DFT results

Q: What does SevenNet-0 (machine-learned potential) give for Hg3SSe2 [I-4m2]?
A: The elastic modulus C44 is 13.46 GPa, the polycrystalline Poisson's ratio ν (Hill average) is 0.394, the polycrystalline P-wave velocity is 2.768 km s⁻¹, the isotropic aggregate V_S is 1.158 km s⁻¹ and the Debye temperature from elastic wave velocities is 126.2 K.

Task: estimate the HSE06@PBE result for GeY2S4 [I-4m2].
Answer: calculated electronic band gap 1.89 eV

Q: What does DFT-PBE give for ordered ZnS0.75Te0.25 [Cm] (at 6 GPa) (remark: doubtful)?
A: The reciprocal of the direction-averaged inverse hole effective mass is 0.344 m_0.

Task: estimate the LDA+SOC result for MoSSe [P-6m2] (-2.4% uniaxial strain along [1-100]).
Answer: calculated electronic band gap 0.68 eV
In experiments on MoSSe (Janus 1H monolayer, P3m1), the optical gap is 1.75 eV (monolayer, 77 K, photoluminescence).

Task: estimate the HSE06+D3(BJ) result for Mg2CdHg3O6 (magnesium cadmium mercury oxide) [R3] (+2% biaxial strain in the (0001) plane, other dimensions held) (remark: doubtful: it includes the strain energy of another functional's geometry).
Answer: total energy per atom referenced to zero strain 14.92 meV per atom

Task: estimate the DFT-r2SCAN result for LiBiO3 [R-3] (remark: without LO-TO splitting).
Answer: top zone-centre optical mode 563 cm^-1

Task: estimate the MACE-MPA-0+D3(BJ) (machine-learned potential) result for ordered In0.75Ga0.25Se [P3m1].
Answer: G_VRH 15.62 GPa, VRH Young's modulus 40.09 GPa, elastic modulus C11 71.06 GPa, elastic modulus C12 26.84 GPa, elastic modulus C13 11.09 GPa and elastic modulus C33 47.47 GPa

Task: estimate the PET-OMat-S+D3(BJ) (machine-learned potential) result for demicheleite-(Br) (bismuth sulfobromide) (+2.25% uniaxial strain along [010], other dimensions held).
Answer: total energy per atom referenced to zero strain 2.466 meV per atom and σ_uniaxial (tensile > 0) 1.287 GPa

Q: What does DFT-PBEsol give for ZrTaWC3 [P3m1]?
A: The electronic density of states near the Fermi level (within about 0.4 eV) is 0.327 states/eV per atom.

Q: What does WC give for LaAlO3 (LAO) [P63/mmc]?
A: The calculated electronic band gap is 3.21 eV.
As measured, LaAlO3 (amorphous) has a band gap of 5.6 eV.

Q: What does PBE+D3(BJ) give for ordered AlSe0.75S0.25 [P3m1]?
A: The reciprocal of the direction-averaged inverse hole effective mass is 0.467 m_0, the G_VRH is 18.76 GPa, the VRH Young's modulus is 46.95 GPa, the elastic modulus C11 is 96.69 GPa and the elastic modulus C12 is 25.67 GPa.

Task: estimate the DFT-PBEsol result for Sn3SiO8 [C2/m].
Answer: cell length a 9.124 angstrom, lattice parameter b 6.169 angstrom, unit-cell edge length c 4.672 angstrom, volumetric mass density 6.468 g cm⁻³, mean NN distance 1.905 angstrom and lattice parameter β (conventional cell) 90.12 degrees

Task: estimate the DFT-PBEsol result for CoNiSi4 (cobalt nickel silicide) [C2/m] (remark: doubtful: the average over energy may be far from the value at the Fermi level itself, and can even change the other way).
Answer: electronic density of states near the Fermi level (within about 0.4 eV) 0.176 states/eV per atom

Q: What does GW (G₀W₀@PBE) give for wurtzite BeO [P63mc]?
A: The calculated minimum vertical band gap is 10.15 eV.
Experimentally, it has a band gap of 10.6 eV.

Task: estimate the PET-MAD-S 1.6 (machine-learned potential) result for NbVSiGe [Pmmm] (remark: without LO-TO splitting).
Answer: top zone-centre optical mode 338 cm^-1

Q: What does DFT-r2SCAN give for Cr3RuAs4 (chromium ruthenium arsenide) [P2/m]?
A: The electronic density of states near the Fermi level (within about 0.2 eV) is 0.442 states/eV per atom, the spin polarization near the Fermi level is 40.98 % and the highest spin moment of any atom is 2.820 μ_B.

Q: What does GW (G₀W₀@PBE) give for ordered AlP0.5Sb0.5 [R3m] (at 2 GPa)?
A: The calculated minimum vertical band gap is 1.240 eV.

Task: estimate the DFT-PBEsol result for YInN2 (yttrium indium nitride) [P4/mmm].
Answer: ΔE_f -1.06 eV per atom

Task: estimate the DFT-r2SCAN result for Pt3Zn3Ge2 (platinum zinc germanide) [Pm] (-2.4% biaxial strain in the (001) plane) (remark: doubtful: it relaxed to a cell whose proportions differ from the given one's by over 8%).
Answer: electronic density of states near the Fermi level (within about 0.2 eV) 0.315 states/eV per atom, total energy per atom referenced to zero strain 5.617 meV per atom and average in-plane stress (tensile positive) -2.324 GPa

Task: estimate the DFT-PBE result for Sr2VNbO6 [P4/mmm].
Answer: cell length a 5.639 angstrom, unit-cell edge length c 3.985 angstrom, volumetric mass density 5.440 g cm⁻³ and mean NN distance 2.151 angstrom

Q: What does DFT-PBEsol give for the In-Pb compound In3Pb [Cmmm]?
A: The electronic density of states near the Fermi level (within about 0.2 eV) is 0.424 states/eV per atom, the mean magnitude of the group velocity on the Fermi surface is 11.12 10⁵ m/s, the G_VRH is 6.41 GPa, the VRH Young's modulus is 18.35 GPa, the polycrystalline Poisson's ratio ν (Hill average) is 0.432 and the polycrystalline P-wave velocity is 2.506 km s⁻¹.

Task: estimate the DFT-r2SCAN result for ordered Sn0.5Ge0.5S0.5Se0.5 [R3m].
Answer: cell length a 3.979 angstrom, unit-cell edge length c 21.62 angstrom, volumetric mass density 5.082 g cm⁻³ and mean NN distance 2.673 angstrom

Task: estimate the DFT-PBE result for Ag3CuI4 (silver copper iodide) [P-43m] (+2.4% biaxial strain in the (110) plane, other dimensions held).
Answer: calculated electronic band gap 1.03 eV

Task: estimate the DFT-PBE result for FeSi-type manganese monosilicide (+3% uniaxial strain along [110]).
Answer: magnetization M 0.49 μB per atom
As measured, unstrained MnSi (cubic B20, P213) has a saturation moment per atom of 0.2 μB (single crystal, SQUID magnetometry).

Task: estimate the GW (G₀W₀@PBE) result for CaCN2 (calcium cyanamide) [R-3m].
Answer: calculated minimum vertical band gap 6.138 eV

Q: What does DFT-PBE give for the Dy-Fe-Ga compound Dy3Fe6Ga2 [Im-3m]?
A: The volume per atom is 16.4 Å³/atom.

Task: estimate the DFT-PBEsol result for the Ni-Au-Cu-Sn compound Ni3AuCu2Sn2 [Pm].
Answer: minimum distance from Cu to its nearest neighbors 2.501 angstrom

Task: estimate the MACE-MPA-0 (machine-learned potential) result for NbZrWN3 (niobium zirconium tungsten nitride) [I4mm].
Answer: elastic modulus C44 66.55 GPa, highest phonon frequency at q = 0 for the cell used in the calculation 623.0 cm^-1, polycrystalline Poisson's ratio ν (Hill average) 0.356, polycrystalline P-wave velocity 6.935 km s⁻¹, isotropic aggregate V_S 3.277 km s⁻¹ and Debye temperature from elastic wave velocities 487.3 K

Q: What does HSE06@PBE give for ordered Sn0.5Ge0.5S0.5Se1.5 [P3m1] (-0.8% biaxial strain in the (0001) plane)?
A: The calculated minimum vertical band gap is 1.103 eV.

Task: estimate the PET-OMat-S (machine-learned potential) result for CrN (chromium nitride) [I4/mmm].
Answer: bulk modulus K 197 GPa
In experiments on CrN (Pnma), the bulk modulus is 243 GPa (zero-pressure modulus from compression).

Task: estimate the revTPSS result for ordered RuGe0.25Si0.75 [R3].
Answer: volume per atom 13.2 Å³/atom

Q: What does MACE-MPA-0 (machine-learned potential) give for Al3Te4 (aluminum telluride) [Fd-3m] (remark: without LO-TO splitting)?
A: The top zone-centre optical mode is 304 cm^-1.